DFT results

Sc₂YAlO₆ (scandium yttrium aluminum oxide) [R3̄, rhombohedral]; PET-OMAD-S (machine-learned potential); mean atomic volume 11.7 Å³/atom
LiH₂I [P2₁/m, monoclinic]; r2SCAN+D4; heat of formation -0.76 eV per atom
CsScMnCl6 [P312]; r2SCAN+rVV10; magnetic moment 0.56 μ_B/atom
In₂Al₂PSb₂As [C2, monoclinic]; DD-RSH-CAM+SOC; calculated minimum vertical band gap 1.371 eV
BaZrAs₂O₈ [C2/m, monoclinic]; evGW@r2SCAN; calculated E_g 7.65 eV
MoIr₂Zn intermetallic [Cmmm, orthorhombic]; HSE06; density of states within about 0.4 eV of the Fermi energy 0.376 states/eV per atom
NbCoMo₄ intermetallic [Cmmm, orthorhombic]; PBEsol (remark: without LO-TO splitting); top zone-centre optical mode 251 cm⁻¹
Pb2CdSSe2 [Imm2]; HSE06; mean atomic volume 26.3 Å³/atom
strontium metaniobate (SrNb₂O₆) [C2/m, monoclinic]; PET-MAD-S 1.6 (machine-learned potential); mean atomic volume 14.7 Å³/atom [experiment: SrNb2O6 (P21/c): volume 13.18 Å³/atom (diffraction)]
Na₃In₃SeS₅ [P31m, trigonal]; SOGGA11; mean atomic volume 22.6 Å³/atom
AgMnInS₃ (silver manganese indium sulfide) [P1, triclinic]; PBEsol; G_VRH 15.26 GPa; E_Hill 42.30 GPa; highest Gamma-point phonon wavenumber of the calculated cell 333.4 cm⁻¹; maximum local spin moment 3.956 μ_B; polycrystalline Poisson's ratio ν (Hill average) 0.386; polycrystalline longitudinal sound velocity 4.216 km/s
mercury(II) telluride (HgTe) [P4₂/mnm, tetragonal]; LDA; mean atomic volume 35.5 Å³/atom [experiment: HgTe (F-43m): volume 33.50 Å³/atom (diffraction)]
In3AlAs2Sb2 [P3m1], -2% uniaxial strain along [0001]; r²SCAN; lowest q = 0 optical phonon frequency ν_opt (minus sign if imaginary) 26.68 cm⁻¹
Mo4Rh [R-3m]; r²SCAN; intrinsic resistivity at 300 K 37.7 micro-ohm cm
tripotassium arsenide (K₃As) [P6₃/mmc, hexagonal]; PBEsol; G_VRH 6.88 GPa; E_Hill 17.77 GPa; elastic stiffness constant C11 25.40 GPa; elastic stiffness constant C12 13.23 GPa; elastic stiffness constant C13 4.69 GPa; elastic stiffness constant C33 32.30 GPa
AlIn₂As₃ (aluminum indium arsenide) [P6₃22, hexagonal]; rSCAN; mean atomic volume 21.7 Å³/atom
IrAuSn₄ intermetallic [P4/mmm, tetragonal]; HSE06 (remark: without LO-TO splitting); top zone-centre optical mode 180 cm⁻¹
TaGeSi [Cmmm, orthorhombic]; r2SCAN+SOC; mean atomic volume 15.3 Å³/atom
Cs₂LaAgBr₆ (cesium lanthanum silver bromide) [Fm3̄m, cubic]; PBEsol; mean atomic volume 36.4 Å³/atom
Zr2Au2GaAl [P-6m2]; PBEsol; heat of formation -0.64 eV per atom
Co₂CuAl intermetallic [I4/mmm, tetragonal]; PBEsol; bulk elastic modulus 184 GPa
HfWSi (hafnium tungsten silicide) [P4/nmm, tetragonal]; PBEsol; density of states within about 0.4 eV of the Fermi energy 0.556 states/eV per atom; highest Gamma-point phonon wavenumber of the calculated cell 375.1 cm⁻¹
ordered Mg₀.₂Zn₀.₈Te [I4̄m2, tetragonal]; r2SCAN+D4; directionally averaged hole effective mass (harmonic mean) 0.279 m_0
ordered In₀.₅Ga₀.₅S [P2₁/m, monoclinic], (010) biaxial strain, ε = +0.8%; LDA; E_strained − E_unstrained 0.372 meV atom⁻¹; average in-plane stress (tensile positive) 0.389 GPa